Computed values

Crystal & Symmetry & System & Theory & Remark & Result & lab value \\
\hline
AlB2-type manganese diboride & - & - & DFT (LDA) & - & electronic density of states near the Fermi level (within about 0.4 eV) 0.326 states/eV per atom; maximum atom-resolved spin moment 2.181 Bohr magnetons & ordered moment 2.6 μB (for Mn, by neutron diffraction) \\
Mo3SnS7Se & P3m1 & - & DFT (LDA) & - & electronic density of states near the Fermi level (within about 0.4 eV) 0.098 states/eV per atom & - \\
Co$_{3}$HfZn$_{2}$ & P4/mmm & in the unit cell of VCo$_{3}$Zn$_{2}$ & DFT-PBEsol & without LO-TO splitting & highest optical phonon frequency at Γ 295 1/cm & - \\
beta-aluminium titanate & Cmcm & +0.75% (100) biaxial strain & DFT-r2SCAN & - & distance from oxygen to the furthest atom in its first coordination sphere 2.159 angstrom; lattice strain perpendicular to the (100) planes -0.630 % & - \\
CaCu$_{4}$Si$_{4}$Sr & Cmmm & - & DFT-PBEsol & - & electronic density of states near the Fermi level (within about 0.4 eV) 0.323 states/eV per atom; VRH shear modulus G 61.46 GPa; aggregate Young's modulus Y (VRH) 152.7 GPa; frequency of the highest optical mode at Γ in the computed cell 389.3 1/cm; enthalpy of mixing ΔH$_{mix}$ from the I4/mmm end members SrCu$_{2}$Si$_{2}$ and CaCu$_{2}$Si$_{2}$ 4.501 meV atom⁻¹; Voigt-Reuss-Hill Poisson ratio ν$_{VRH}$ 0.242 & - \\
InNSc$_{2}$Y & P4/mmm & uniaxially strained by -0.75% along [110] & DFT (LDA) & without LO-TO splitting & highest optical phonon frequency at Γ 498 1/cm & - \\
GaP$_{3}$Sb$_{2}$ & R3 & - & PET-OMat-S (machine-learned potential) & - & ΔE$_{f}$ 0.15 eV atom⁻¹ & - \\
Ag$_{2}$GaInSe$_{4}$ & I-42m & - & DFT-HSE06 & - & mean atomic volume 26.6 Å³ per atom & - \\
BaNiSn$_{3}$ & I4mm & +2% (001) biaxial strain & DFT-r2SCAN & - & calculated VBM–CBM gap 0.00 eV & - \\
AgCsMgTe$_{2}$ & I-4m2 & uniaxially strained by +1.5% along [100] & DFT-r2SCAN & - & ε(0) 9.8 & - \\
Mo$_{2}$NbTi & Fm-3m & - & DFT (LDA) & - & ΔE$_{f}$ -0.12 eV atom⁻¹ & - \\
NaScMnCl6 & P312 & - & MACE-MPA-0 (machine-learned potential) & doubtful: it relaxed to a cell whose proportions differ from the given one's by over 8% & mean atomic volume 27.7 Å³ per atom & - \\